compound, space group, system, measured, method, remark, result
dimagnesium silicate, "P-3m1, no. 164", -, "Mg2SiO4 (forsterite, Pnma): band gap 8.4 eV (single crystal)", HSE06+D3(BJ), -, calculated smallest direct gap 6.588 eV
SnPtS4, "P2/m, no. 10", -, -, PBE+D3(BJ), doubtful, mean electronic relative permittivity 12.45; long-wavelength refractive index (mean over directions) 3.529
ordered CdSe0.5Te0.5, "P-4m2, no. 115", -, -, PBEsol, -, density 5.749 g/cm³; mean distance to the nearest neighbour 2.695 Å; lattice constant a 4.459 Å; lattice constant c 6.268 Å; shortest distance from Cd to another atom 2.664 Å
Sr2LaCr3O8, "P4/mmm, no. 123", -, -, PBE+U, -, largest spin moment on one atom 2.840 μB
CoTaN2, "P-6m2, no. 187", -, -, PBE, -, net magnetic moment 0.63 μB/atom
HfZrSnO6, "P3m1, no. 156", under 5 GPa pressure, -, PBE, -, calculated smallest direct gap 3.113 eV
WMoP3As, "Cm, no. 8", -, -, TPSS, -, density of states within about 0.2 eV of the Fermi level 0.178 states/eV per atom
thortveitite-type manganese(II) pyrovanadate, -, +1.5% uniaxial deformation along [100], unstrained Mn2V2O7 (C2/m): volume 12.85 Å³/atom (diffraction), SevenNet-0 (machine-learned potential), -, volume 13.5 Å³/atom
Sr6Ru2MnO12, "C2/m, no. 12", -, -, PBE+U, -, net magnetic moment 0.43 μB/atom
ordered W0.5Mo0.5S2, -, "ultrathin sheet, in-plane strain: -0.5%, biaxial", -, HSE06, -, calculated band gap 2.30 eV
CdZnSSe, P3m1, -1.2% biaxial strain in the (0001) plane, -, PBE, -, strain normal to the (0001) plane 0.839 %
alpha-tungstic oxide, "P4/nmm, no. 129", -1% (110) biaxial strain, -, PBE, doubtful, shortest distance from W to its first shell of neighbours 1.753 Å
Ti2CrN3, C2/m, -, -, PW91, -, density of states within about 0.4 eV of the Fermi level 0.475 states/eV per atom; spin polarisation near the Fermi level -7.88 %; largest spin moment on one atom 1.655 μB
Hf3N2O3, "Cmcm, no. 63", -, -, rSCAN, -, calculated band gap 3.75 eV
Re2Cr, P-3m1, -, -, MACE-MPA-0 (machine-learned potential), -, bulk modulus 235 GPa
ordered Mg0.25Hg0.75Se, "Pm, no. 6", lattice parameters set to MgHg3S4 values, -, r2SCAN, -, calculated band gap 0.52 eV
AgHF2, R-3m, -, -, PBEsol, -, mean electron effective mass 0.56 m_e
ordered Sc0.5In0.5N, "R-3m, no. 166", +3% (10-10) biaxial strain, -, PET-OMAD-S+D3(BJ) (machine-learned potential), -, volume 12.0 Å³/atom
Au3Ga3Se5Te, "Cm, no. 8", lattice parameters set to In3Ga3Se5Te values, -, PBE+D3(BJ), -, density of states within about 0.4 eV of the Fermi level 0.309 states/eV per atom
NiAs-type chromium monoantimonide, -, -, "a = 4.13, c = 5.45 Å (NiAs type), density 7.11 g/cm³", PBE, -, lattice constant a 4.021 Å; lattice constant c 5.882 Å; density 7.005 g/cm³; mean distance to the nearest neighbour 2.748 Å; shortest distance from Cr to its first shell of neighbours 2.748 Å; longest distance from Cr to its first shell of neighbours 2.941 Å
La2YAl3O9, "P4/mmm, no. 123", -, -, PBE, -, formation energy -3.23 eV/atom
Ti3Mo3Cu7, "R3m, no. 160", -, -, r2SCAN, -, density of states within about 0.4 eV of the Fermi level 0.983 states/eV per atom
wurtzite AlAs, P63mc, -, "AlAs (zinc blende, F-43m): smallest direct gap 3.03 eV (300 K)", HSE06@PBE, -, calculated smallest direct gap 2.404 eV
dolomite-type CaB2SnO6, -, -, "a = 4.862, c = 15.95 Å (nordenskiöldine, dolomite type, X-ray powder diffraction), density 4.2 g/cm³ (nordenskioldine, dolomite type, measured specific gravity)", PBE, -, lattice constant a 4.919 Å; lattice constant c 16.35 Å; density 4.019 g/cm³; mean distance to the nearest neighbour 1.559 Å
half-Heusler titanium cobalt antimonide, -, -2.4% uniaxial deformation along [110], -, r2SCAN, -, "energy relative to the unstrained cell 6.343 meV/atom; uniaxial stress, positive in tension -5.059 GPa"
ordered KCl0.5Br0.5, "P4mm, no. 99", -, -, HSEsol, -, calculated smallest direct gap 5.306 eV
magnesium metagermanate, "Cm, no. 8", -, "MgGeO3 (C2/c): volume 10.88 Å³/atom (293 K, diffraction)", r2SCAN, -, volume 10.7 Å³/atom
InGa3Sb4, R3m, -, -, r2SCAN, -, lowest optical phonon at the zone centre (negative if imaginary) 32.09 cm⁻¹
InSn, "Pm-3m, no. 221", -, -, PBE, doubtful: it includes the strain energy of another functional's geometry, energy relative to the C2/m structure 17.55 meV/atom
KTlBr2, "P-3m1, no. 164", lattice parameters set to KTlI2 values, -, PBE, -, mean distance to the nearest neighbour 3.575 Å; mean distance from the Br site to its 6 nearest neighbours 3.578 Å
fluorite-type lanthanum dihydride, "Fm-3m, no. 225", -, "band gap 0 eV (a metal, no gap)", PBE+D3(BJ), -, calculated band gap 0.00 eV
ordered Sc0.75Al0.25N, "P-6m2, no. 187", -, -, PBE, -, density 3.540 g/cm³; mean distance to the nearest neighbour 2.108 Å; lattice constant a 3.658 Å; lattice constant c 8.820 Å; mean distance from the Sc site to its 4 nearest neighbours 2.131 Å